Comparing methods with experiment: volume

CrB-type NdGa: calculated: DFT-PBE 26.53 Å³/atom; DFT-r2SCAN 26.38 Å³/atom; r2SCAN+rVV10 26 Å³/atom | measured: 26.04 Å³/atom (diffraction)
Cs3SbS4 (Pnma): calculated: DFT-r2SCAN 37.3 Å³/atom; r2SCAN+rVV10 35.75 Å³/atom | measured: 36.21 Å³/atom (298 K, diffraction)
PtTl2 (I4/mcm): calculated: DFT (LDA) 21.26 Å³/atom; DFT-r2SCAN 22.59 Å³/atom; DFT-PBE 23.4 Å³/atom | measured: 21.58 Å³/atom (diffraction)
orthorhombic HoAlO3: calculated: DFT-r2SCAN 10.06 Å³/atom; r2SCANh 9.99 Å³/atom; DFT-HSE06 10.04 Å³/atom | measured: 10.16 Å³/atom (diffraction)
C6H16N6NiS2 (P-1): calculated: r2SCAN+rVV10 9.1 Å³/atom | measured: 9.62 Å³/atom (180 K, diffraction)
CuTe2Br (P21/c): calculated: DFT-PBE 31.94 Å³/atom; MACE-MPA-0 (machine-learned potential) 30.92 Å³/atom; r2SCAN+D4 29.26 Å³/atom | measured: 28.44 Å³/atom (diffraction)
Er2(C2O4)(HPO3)2·4H2O (P-1): calculated: DFT-r2SCAN 10.12 Å³/atom | measured: 10.39 Å³/atom (293 K, diffraction)
double perovskite Ca2FeMoO6: calculated: DFT-PBE 11.73 Å³/atom; DFT-PBEsol 11.28 Å³/atom; DFT-HSE06 11.43 Å³/atom | measured: 11.52 Å³/atom (diffraction)
chalcostibite CuSbS2 (Pnma): calculated: DFT-PBE 21.32 Å³/atom; DFT (LDA) 19.47 Å³/atom; r2SCAN+D3 20.41 Å³/atom | measured: 20.70 Å³/atom (diffraction); 20.69 Å³/atom (diffraction)
C12H8S4 (P-1): calculated: r2SCAN+rVV10 11.54 Å³/atom | measured: 11.93 Å³/atom (140 K, diffraction)
MnHg (Pm-3m): calculated: DFT (LDA) 16.01 Å³/atom | measured: 18.21 Å³/atom (diffraction); 18.38 Å³/atom (diffraction)
PrPdSb2 (P4/nmm): calculated: r2SCAN+rVV10 24.9 Å³/atom; DFT-r2SCAN 25.33 Å³/atom | measured: 24.59 Å³/atom (diffraction)
CeFeW3O12 (P-1): calculated: r2SCAN+U 13.41 Å³/atom | measured: 13.14 Å³/atom (diffraction)
CsGa7 (R-3m): calculated: DFT-PBEsol 22.57 Å³/atom; DFT-r2SCAN 23.01 Å³/atom; DFT (LDA) 21.93 Å³/atom | measured: 22.97 Å³/atom (diffraction)
BaErAgS3 (C2/m): calculated: DFT-PBE 24.66 Å³/atom; DFT-r2SCAN 24.42 Å³/atom; DFT-HSE06 24.43 Å³/atom | measured: 24.02 Å³/atom (diffraction)
Ba2CuO2Br (R-3m): calculated: DFT-PBE 26.64 Å³/atom; DFT (LDA) 24.62 Å³/atom; DFT-HSE06 26.15 Å³/atom | measured: 25.94 Å³/atom (diffraction)